First-principles data

tetragonal MoAg (No. 129) | DFT-PBE | D(E) averaged from about 0.2 eV below to about 0.2 eV above E<sub>F</sub>: 0.855 states/eV per atom | ⟨v<sub>F</sub>⟩: 3.897 10⁵ m/s
CoCuAl2 (Fm-3m) | DFT-PBE | D(E) averaged from about 0.2 eV below to about 0.2 eV above E<sub>F</sub>: 0.534 states/eV per atom | ⟨v<sub>F</sub>⟩: 5.393 10⁵ m/s | Voigt–Reuss–Hill shear modulus: 63.51 GPa | E<sub>Hill</sub>: 166.8 GPa | elastic stiffness c11: 185.3 GPa | elastic stiffness c12: 130.7 GPa
cubic Li (No. 229) | WC | D(E) averaged from about 0.2 eV below to about 0.2 eV above E<sub>F</sub>: 0.477 states/eV per atom | ⟨v<sub>F</sub>⟩: 8.428 10⁵ m/s | Drude plasma energy ħω_p averaged over directions: 6.730 eV | product of resistivity and electron mean free path, averaged over directions: 9.430 10⁻¹⁶ Ω m²; vs measured: plasma energy = 6.4 eV (by fitting optical data)
TiAg2In (Fm-3m) | DFT-PBEsol | D(E) averaged from about 0.2 eV below to about 0.2 eV above E<sub>F</sub>: 0.590 states/eV per atom | ⟨v<sub>F</sub>⟩: 3.772 10⁵ m/s | Voigt–Reuss–Hill shear modulus: 27.09 GPa | E<sub>Hill</sub>: 75.56 GPa | elastic stiffness c11: 123.2 GPa | elastic stiffness c12: 117.9 GPa
CsCl-type RhY | rev-vdW-DF2 (remark: doubtful) | D(E) averaged from about 0.2 eV below to about 0.2 eV above E<sub>F</sub>: 0.396 states/eV per atom | ⟨v<sub>F</sub>⟩: 3.815 10⁵ m/s
CsCl-type ZrRu, P = 8 GPa | DFT-PBEsol | D(E) averaged from about 0.2 eV below to about 0.2 eV above E<sub>F</sub>: 0.301 states/eV per atom | ⟨v<sub>F</sub>⟩: 7.355 10⁵ m/s | Drude plasma energy ħω_p averaged over directions: 5.269 eV | product of resistivity and electron mean free path, averaged over directions: 14.36 10⁻¹⁶ Ω m²
RuO2 (P42/mnm) | DFT-PBEsol | D(E) averaged from about 0.2 eV below to about 0.2 eV above E<sub>F</sub>: 0.566 states/eV per atom | Drude plasma energy ħω_p averaged over directions: 3.630 eV | ω<sub>p</sub> (basal plane): 3.605 eV | c-axis Drude plasma frequency: 3.680 eV | product of resistivity and electron mean free path, averaged over directions: 11.73 10⁻¹⁶ Ω m² | product of resistivity and electron mean free path in the ab plane: 12.14 10⁻¹⁶ Ω m²; vs measured: plasma energy = 5.22 eV (Drude term of Drude-Lorentz fit, bulk), plasma energy = 3.16 eV (in the basal plane, reflectivity)
B32 LiAl, [111] axis strained uniaxially by +3% | DFT-PBE | D(E) averaged from about 0.2 eV below to about 0.2 eV above E<sub>F</sub>: 0.178 states/eV per atom | ⟨v<sub>F</sub>⟩: 5.780 10⁵ m/s
cubic LaZn (No. 221), (110) in-plane biaxial strain of -1.5% | DFT-PBE | D(E) averaged from about 0.2 eV below to about 0.2 eV above E<sub>F</sub>: 0.985 states/eV per atom | ⟨v<sub>F</sub>⟩: 4.506 10⁵ m/s
tetragonal ZrTi<sub>2</sub>HfN<sub>4</sub> (No. 99) | DFT-PBEsol | D(E) averaged from about 0.2 eV below to about 0.2 eV above E<sub>F</sub>: 0.379 states/eV per atom | Voigt–Reuss–Hill shear modulus: 170.9 GPa | E<sub>Hill</sub>: 423.9 GPa | elastic stiffness c11: 499.0 GPa | elastic stiffness c12: 220.1 GPa | elastic stiffness c13: 110.5 GPa
antiperovskite La<sub>3</sub>InN (No. 221) | LDA+SOC | D(E) averaged from about 0.2 eV below to about 0.2 eV above E<sub>F</sub>: 0.509 states/eV per atom
full-Heusler LiPd<sub>2</sub>Ge | DFT (LDA) | D(E) averaged from about 0.2 eV below to about 0.2 eV above E<sub>F</sub>: 0.446 states/eV per atom | ⟨v<sub>F</sub>⟩: 7.114 10⁵ m/s
A15 V<sub>3</sub>Si (No. 223) | DFT (LDA) | D(E) averaged from about 0.2 eV below to about 0.2 eV above E<sub>F</sub>: 1.488 states/eV per atom
cubic YAg<sub>2</sub>Sn (No. 225) | DFT (LDA) | D(E) averaged from about 0.2 eV below to about 0.2 eV above E<sub>F</sub>: 0.322 states/eV per atom | ⟨v<sub>F</sub>⟩: 8.382 10⁵ m/s | Voigt–Reuss–Hill shear modulus: 20.54 GPa | E<sub>Hill</sub>: 57.55 GPa | elastic stiffness c11: 104.5 GPa | elastic stiffness c12: 92.73 GPa
cubic LiCu<sub>2</sub>Al (No. 225) | DFT (LDA) | D(E) averaged from about 0.2 eV below to about 0.2 eV above E<sub>F</sub>: 0.268 states/eV per atom | ⟨v<sub>F</sub>⟩: 11.18 10⁵ m/s
rocksalt ZrC (No. 225) | DFT-PBEsol | D(E) averaged from about 0.2 eV below to about 0.2 eV above E<sub>F</sub>: 0.153 states/eV per atom | ⟨v<sub>F</sub>⟩: 5.633 10⁵ m/s | Drude plasma energy ħω_p averaged over directions: 3.164 eV | product of resistivity and electron mean free path, averaged over directions: 31.52 10⁻¹⁶ Ω m²
trigonal CaAl<sub>2</sub>Ga<sub>2</sub> (No. 164) | optB88-vdW | D(E) averaged from about 0.2 eV below to about 0.2 eV above E<sub>F</sub>: 0.454 states/eV per atom
orthorhombic Nb<sub>3</sub>Ag (No. 65), cell parameters taken from Mo<sub>3</sub>Ag | DFT-r2SCAN | D(E) averaged from about 0.2 eV below to about 0.2 eV above E<sub>F</sub>: 0.656 states/eV per atom | ⟨v<sub>F</sub>⟩: 4.978 10⁵ m/s | Drude plasma energy ħω_p averaged over directions: 6.282 eV | product of resistivity and electron mean free path, averaged over directions: 8.468 10⁻¹⁶ Ω m²
tetragonal Mo<sub>3</sub>NbN<sub>4</sub> (No. 123), cell parameters taken from Ti<sub>3</sub>NbN<sub>4</sub> | DFT-PBEsol | D(E) averaged from about 0.2 eV below to about 0.2 eV above E<sub>F</sub>: 0.607 states/eV per atom
tetragonal Ta<sub>3</sub>Ru<sub>2</sub>Ti (No. 123) | DFT-r2SCAN | D(E) averaged from about 0.2 eV below to about 0.2 eV above E<sub>F</sub>: 0.608 states/eV per atom | Voigt–Reuss–Hill shear modulus: 77.37 GPa | E<sub>Hill</sub>: 208.2 GPa | elastic stiffness c11: 309.6 GPa | elastic stiffness c12: 216.8 GPa | elastic stiffness c13: 175.6 GPa
hcp Ag | DFT-PBEsol | D(E) averaged from about 0.2 eV below to about 0.2 eV above E<sub>F</sub>: 0.280 states/eV per atom | ⟨v<sub>F</sub>⟩: 13.34 10⁵ m/s | Drude plasma energy ħω_p averaged over directions: 9.096 eV | ω<sub>p</sub> (basal plane): 9.116 eV | c-axis Drude plasma frequency: 9.056 eV | product of resistivity and electron mean free path, averaged over directions: 8.190 10⁻¹⁶ Ω m²; vs measured: Ag (Fm-3m): plasma energy = 9.01 eV, plasma energy = 9.1 eV (Drude model parameter); Ag (phase not stated): plasma energy = 9.01 eV (Drude fit to measurements, epsilon infinity taken as 1)
cubic LiMgPdSn (No. 216) | DFT-PBE | D(E) averaged from about 0.2 eV below to about 0.2 eV above E<sub>F</sub>: 0.277 states/eV per atom | ⟨v<sub>F</sub>⟩: 9.610 10⁵ m/s
Ti (Fm-3m), +0.8% biaxial strain in the (111) plane | DFT (LDA) | D(E) averaged from about 0.2 eV below to about 0.2 eV above E<sub>F</sub>: 1.690 states/eV per atom | ⟨v<sub>F</sub>⟩: 3.539 10⁵ m/s | Drude plasma energy ħω_p averaged over directions: 6.030 eV | ω<sub>p</sub> (basal plane): 6.055 eV | c-axis Drude plasma frequency: 5.981 eV | product of resistivity and electron mean free path, averaged over directions: 5.242 10⁻¹⁶ Ω m²; vs measured: unstrained Ti (P63/mmc): plasma energy = 2.52 eV (Drude fit by eye to infrared optical constants)
RhPtRuAl3 (P4mm) | DFT-r2SCAN | D(E) averaged from about 0.2 eV below to about 0.2 eV above E<sub>F</sub>: 0.202 states/eV per atom
tetragonal PtAgCu<sub>2</sub> (No. 119) | DFT-PBEsol | D(E) averaged from about 0.2 eV below to about 0.2 eV above E<sub>F</sub>: 0.349 states/eV per atom | ⟨v<sub>F</sub>⟩: 7.781 10⁵ m/s | Voigt–Reuss–Hill shear modulus: 36.09 GPa | E<sub>Hill</sub>: 101.4 GPa | elastic stiffness c11: 194.5 GPa | elastic stiffness c12: 179.1 GPa
Au (Fm-3m), -2% biaxial strain in the (001) plane | DFT-r2SCAN | D(E) averaged from about 0.2 eV below to about 0.2 eV above E<sub>F</sub>: 0.268 states/eV per atom | ⟨v<sub>F</sub>⟩: 14.33 10⁵ m/s | Drude plasma energy ħω_p averaged over directions: 9.211 eV | ω<sub>p</sub> (basal plane): 9.206 eV | c-axis Drude plasma frequency: 9.223 eV | product of resistivity and electron mean free path, averaged over directions: 8.427 10⁻¹⁶ Ω m²; vs measured: unstrained Au (Fm-3m): plasma energy = 8.6 eV (Drude fit to optical data), plasma energy = 9 eV (approximate, Drude plasma energy), plasma energy = 8.45 eV (Drude fit to optical data)
rock-salt ZrN (Fm-3m) | DFT-r2SCAN | D(E) averaged from about 0.2 eV below to about 0.2 eV above E<sub>F</sub>: 0.324 states/eV per atom | ⟨v<sub>F</sub>⟩: 10.46 10⁵ m/s | Drude plasma energy ħω_p averaged over directions: 8.923 eV | product of resistivity and electron mean free path, averaged over directions: 6.657 10⁻¹⁶ Ω m²; vs measured: ZrN (Fm-3m): plasma energy = 8.08 eV (film, Drude-Lorentz fit to a published dielectric function)
tetragonal Ru<sub>2</sub>RhPt (No. 139) | DFT-PBEsol | D(E) averaged from about 0.2 eV below to about 0.2 eV above E<sub>F</sub>: 1.201 states/eV per atom | ⟨v<sub>F</sub>⟩: 4.952 10⁵ m/s | Voigt–Reuss–Hill shear modulus: 193.2 GPa | E<sub>Hill</sub>: 482.7 GPa | elastic stiffness c11: 523.7 GPa | elastic stiffness c12: 218.6 GPa
tetragonal NiCuAl<sub>2</sub> (No. 123), cell parameters taken from RuCuAl<sub>2</sub> | LDA+SOC | D(E) averaged from about 0.2 eV below to about 0.2 eV above E<sub>F</sub>: 0.276 states/eV per atom | ⟨v<sub>F</sub>⟩: 8.359 10⁵ m/s
cubic HfAg<sub>2</sub>In (No. 225) | DFT (LDA) | D(E) averaged from about 0.2 eV below to about 0.2 eV above E<sub>F</sub>: 0.341 states/eV per atom | ⟨v<sub>F</sub>⟩: 7.167 10⁵ m/s | Voigt–Reuss–Hill shear modulus: 30.63 GPa | E<sub>Hill</sub>: 85.56 GPa | elastic stiffness c11: 146.8 GPa | elastic stiffness c12: 133.5 GPa
L12 ScPt<sub>3</sub> | DFT-PBEsol | D(E) averaged from about 0.2 eV below to about 0.2 eV above E<sub>F</sub>: 0.672 states/eV per atom | ⟨v<sub>F</sub>⟩: 3.925 10⁵ m/s | Drude plasma energy ħω_p averaged over directions: 4.859 eV | product of resistivity and electron mean free path, averaged over directions: 10.30 10⁻¹⁶ Ω m²
monoclinic NbMo<sub>3</sub> (No. 10) | DFT-PBEsol | D(E) averaged from about 0.2 eV below to about 0.2 eV above E<sub>F</sub>: 0.498 states/eV per atom | ⟨v<sub>F</sub>⟩: 7.332 10⁵ m/s | Voigt–Reuss–Hill shear modulus: 110.3 GPa | E<sub>Hill</sub>: 289.2 GPa | Drude plasma energy ħω_p averaged over directions: 7.697 eV | product of resistivity and electron mean free path, averaged over directions: 7.551 10⁻¹⁶ Ω m²